Calculated properties

Compound	Symmetry	System	Theory	Remark	Magnetic moment [μB/atom]	measured
CoRh	P-6m2	using the CoFe cell parameters	PBE	doubtful	0.70	-
Co<sub>2</sub>RuSi	Fm-3m	using the Co<sub>2</sub>FeSi cell parameters	PBE	-	0.81	-
HfTaTiO<sub>6</sub>	Imm2	-	LAK	-	0.11	-
BaCuF2Cl2	R-3m	-	PBEsol	-	0.17	-
RuIr	Pm-3m	-	LDA	-	0.14	-
V3Se4	C2/m	-1% biaxial strain in the (001) plane	PBE	-	0.28	-
GeCr2SiSe6	R3	-	rVV10	-	0.60	-
cubic double perovskite strontium nickel molybdate	-	-	PBE+U	-	0.20	-
IrCo<sub>3</sub>	Pm-3m	-	PBEsol	doubtful	0.99	-
spinel LiV<sub>2</sub>O<sub>4</sub>	-	-3% strain applied along the [001] axis	SCAN	-	0.43	-
Fe2CoPtB2	Pma2	-	r2SCAN+rVV10	-	1.04	-
tetragonal CrLaO₂S	P4/mmm	at the lattice parameters of LaTiO₂S	PBE	-	0.59	-
V<sub>2</sub>CoBC	Pnnm	-	PBE	-	0.00	-
post-perovskite calcium iridate	-	-	PBEsol	doubtful	0.09	saturation moment per atom 0.008 μB (polycrystal, 5 K, SQUID magnetometry)
Eu<sub>7</sub>Co<sub>4</sub>InGa<sub>12</sub>	P4/m	-	PBE+U	-	2.11	-
LMP	I-4	using the LiCoPO<sub>4</sub> cell parameters	PBE	-	0.71	-
chromium niobate	I-4m2	-	HSEsol	-	0.50	-
RbVBr<sub>3</sub>	P6<sub>3</sub>/mmc	-	LDA (VWN)	-	0.60	-
FeCoTe2	Imm2	-	PBEsol	-	0.38	-
Nd<sub>2</sub>NiO<sub>4</sub>	Fmmm	pressurized to 10 GPa	HSE06	-	0.00	-
MnFeNiO4	Imma	-	PBE	-	0.14	-
TiVO<sub>4</sub>	P-42<sub>1</sub>m	-	r2SCAN	-	0.17	-
Mn<sub>2</sub>HgTe<sub>3</sub>	I-4m2	antiferromagnetic order between adjacent (110) planes	PBEsol	-	0.00	-
Mg2GdAg9	P63/mmc	-	PBE+U	-	0.00	-